15R-zinc sulfide
functional: rev-vdW-DF2
remark: doubtful: it includes the strain energy of another functional's geometry
formation enthalpy: -0.92 eV per atom
experimental value: ZnS (phase not stated): formation enthalpy -205 kJ/mol (298 K)

monoclinic NaTiSi₂O₆ (C2/c), ε_[100] = +0.75%, uniaxial
functional: PBE
cell volume per atom: 11.2 Å3/atom
experimental value: unstrained NaTiSi2O6 (C2/c): volume 10.95 Å³/atom (298 K, diffraction)

V3TlO7 (P21/m)
functional: PBE+U
a-axis length: 6.799 Å
unit-cell parameter b: 3.851 Å
c lattice constant: 10.72 Å
β angle of the conventional unit cell: 98.90 °

tetragonal LiBeAs (P4/nmm), ε = +2% along [100], all other strain components zero
functional: PBE0@PBE
calculated minimum direct band gap: 2.455 eV

tetragonal InMn₂AlSn₂ (P4mm), treated as non-magnetic
functional: PBE
DOS within ~0.4 eV of E_F: 1.201 states/eV per atom
energy relative to the FM-initialized state: 381.4 meV per Mn atom

hexagonal BaGeSi₃O₉ (P-6c2)
functional: PBE
CBM effective mass: 0.51 mₑ

orthorhombic MgZnSn₄O₁₀ (Amm2), biaxially strained by +2% in the (001) plane
functional: r2SCAN
CBM effective mass: 0.26 mₑ

trigonal Ge₂SbBiTe₅ (P3m1)
functional: LDA
harmonic average of the effective mass of holes over crystal directions: 0.058 mₑ

orthorhombic PbCd₂Se₃ (Imm2)
functional: PBEsol
theoretical density: 5.931 g cm⁻³
mean NN distance: 2.673 Å
a-axis length: 4.363 Å
unit-cell parameter b: 13.68 Å
c lattice constant: 6.277 Å
average distance from the Se site to its 4 nearest neighbors: 2.736 Å

orthorhombic Ba₂InSbSe₅ (Cmc2₁), biaxially strained by +1.5% in the (001) plane
functional: HSE06@PBE
calculated minimum direct band gap: 1.908 eV

orthorhombic PbAl₂ZrO₆ (Imm2)
functional: LDA
remark: doubtful: it includes the strain energy of another functional's geometry
formation enthalpy: -2.96 eV per atom

monoclinic Al₅PAs₂Sb₂ (Cm), ε = +2.4% along [001], all other strain components zero
functional: PBE
strain-induced change in total energy: 5.401 meV atom⁻¹
uniaxial stress (tension positive): 2.813 GPa

monoclinic magnesium niobate (MgNb₂O₆) (P2₁/c)
functional: PBEsol
CBM effective mass: 2.66 mₑ

sinoite (disilicon dinitride oxide), biaxially strained by +1% in the (001) plane
functional: PBE+D3(BJ)
calculated band gap: 5.21 eV

trigonal Al₃As₂Sb (P3m1)
functional: PBEsol
harmonic average of the effective mass of holes over crystal directions: 0.227 mₑ
VRH shear modulus G: 35.02 GPa
E_Hill: 88.89 GPa
C11: 116.6 GPa
C12: 40.07 GPa

tetragonal GeSiC₂ (P-4m2), biaxially strained by -2.25% in the (001) plane
functional: PBE
remark: without LO-TO splitting
top zone-centre optical mode: 797 cm-1